C3H6N6O5 (P21/c): theory against experiment

Volume
- calculated, rVV10: 9.57 Å³/atom
- calculated, HSE06+D3(BJ): 9.703 Å³/atom
- calculated, r2SCAN+rVV10: 9.3 Å³/atom
- calculated, MACE-MPA-0+D3(BJ) (machine-learned potential): 10.47 Å³/atom
- calculated, r2SCAN+D3(BJ): 9.445 Å³/atom
- measured: 9.64 Å³/atom (173 K, diffraction)